Calculated properties

Within PET-OMat-S (machine-learned potential), MgHgS2 (P-4m2) (-2% biaxial strain in the (001) plane) is found to have an average lattice thermal conductivity at 300 K of 2.530 W/mK, a κph(300 K) perpendicular to the c axis of 3.136 W/mK, a lattice thermal conductivity parallel to c (300 K) of 1.319 W/mK and a lattice thermal conductivity (κxx + κyy + κzz)/3 at 300 K with one isotope per element of 2.562 W/mK.

Within PET-OMAD-S (machine-learned potential), trigonal Ge5Si (P3m1) is found to have an average lattice thermal conductivity at 300 K of 32.91 W/mK, a κph(300 K) perpendicular to the c axis of 35.13 W/mK, a lattice thermal conductivity parallel to c (300 K) of 28.45 W/mK and a lattice thermal conductivity (κxx + κyy + κzz)/3 at 300 K with one isotope per element of 36.73 W/mK.

Experiment gives InP (F-43m) a thermal conductivity of 68 W/(m K) (zincblende, 298 K). zinc-blende InP (F-43m) was studied in PBEsol, where its average lattice thermal conductivity at 300 K equals 67.84 W/mK and its lattice thermal conductivity (κxx + κyy + κzz)/3 at 300 K with one isotope per element equals 68.61 W/mK.

rock-salt CaSe (Fm-3m) (at 4 GPa) was studied in PBEsol, where its average lattice thermal conductivity at 300 K equals 22.62 W/mK and its lattice thermal conductivity (κxx + κyy + κzz)/3 at 300 K with one isotope per element equals 24.84 W/mK.

In the lab, unstrained C (diamond, Fd-3m) shows a thermal conductivity of 2000 W/(m K) (type I) and a thermal conductivity of 19.5 W/(cm K) (300 K). Within PET-OMat-S (machine-learned potential), diamond (C) (under uniaxial strain of +0.8% in the [001] direction) is found to have an average lattice thermal conductivity at 300 K of 2134 W/mK, a κph(300 K) perpendicular to the c axis of 2123 W/mK, a lattice thermal conductivity parallel to c (300 K) of 2156 W/mK and a lattice thermal conductivity (κxx + κyy + κzz)/3 at 300 K with one isotope per element of 3031 W/mK.

Within PET-MAD-S 1.6+D3(BJ) (machine-learned potential), rocksalt SrS is found to have an average lattice thermal conductivity at 300 K of 14.30 W/mK and a lattice thermal conductivity (κxx + κyy + κzz)/3 at 300 K with one isotope per element of 14.42 W/mK.

In the lab, AlAs (F-43m) shows a thermal conductivity of 84 W/(m K) (sphalerite, 300 K). Within PBEsol, AlAs is found to have an average lattice thermal conductivity at 300 K of 74.72 W/mK and a lattice thermal conductivity (κxx + κyy + κzz)/3 at 300 K with one isotope per element of 74.72 W/mK.

Experiment gives SiO2 (P3121) a thermal conductivity of 7.6 W/(m K) (low-quartz, 298 K, average over crystal directions), a thermal conductivity of 5.96 W/(m K) (quartz, in the basal plane, 323 K) and a thermal conductivity of 10.4 W/(m K) (along c, 300 K, TPRC recommended value from measurements). Within PBEsol, alpha-quartz SiO2 (P3121) (remark: doubtful) is found to have an average lattice thermal conductivity at 300 K of 5.055 W/mK, a κph(300 K) perpendicular to the c axis of 4.017 W/mK, a lattice thermal conductivity parallel to c (300 K) of 7.131 W/mK and a lattice thermal conductivity (κxx + κyy + κzz)/3 at 300 K with one isotope per element of 5.066 W/mK.

trigonal SrMg2Sb2 (P-3m1) ((0001) in-plane biaxial strain of -2%) was studied in PET-OMat-S+D3(BJ) (machine-learned potential), where its average lattice thermal conductivity at 300 K equals 6.981 W/mK, its κph(300 K) perpendicular to the c axis equals 6.742 W/mK, its lattice thermal conductivity parallel to c (300 K) equals 7.459 W/mK and its lattice thermal conductivity (κxx + κyy + κzz)/3 at 300 K with one isotope per element equals 7.076 W/mK.

In the lab, unstrained ZnS (phase not stated) shows a thermal conductivity of 0.27 W/(cm K) (300 K, pulse method). In the lab, unstrained ZnS (wurtzite, P63mc) shows a thermal conductivity of 27 W/(m K) (in the basal plane). In the lab, unstrained ZnS (zincblende, F-43m) shows a thermal conductivity of 26.4 W/(m K) (273 K, natural mineral). hexagonal ZnS ((0001) in-plane biaxial strain of +0.8%) was studied in PET-OMat-S (machine-learned potential), where its average lattice thermal conductivity at 300 K equals 28.73 W/mK, its κph(300 K) perpendicular to the c axis equals 28.30 W/mK, its lattice thermal conductivity parallel to c (300 K) equals 29.61 W/mK and its lattice thermal conductivity (κxx + κyy + κzz)/3 at 300 K with one isotope per element equals 30.94 W/mK.

In the lab, BaTiO3 (P4mm) at ambient pressure shows a thermal conductivity of 6.2 W/(m K) (300 K), a thermal conductivity of 5 W/(m K) (single crystal, in the basal plane, 300 K, steady state) and a thermal conductivity of 2.6 W/(m K) (single crystal, along c, 295 K, frequency-domain thermoreflectance). Within PET-OMAD-S (machine-learned potential), rhombohedral BaTiO3 (P = 5 GPa) is found to have an average lattice thermal conductivity at 300 K of 6.738 W/mK, a κph(300 K) perpendicular to the c axis of 6.565 W/mK, a lattice thermal conductivity parallel to c (300 K) of 7.085 W/mK and a lattice thermal conductivity (κxx + κyy + κzz)/3 at 300 K with one isotope per element of 6.768 W/mK.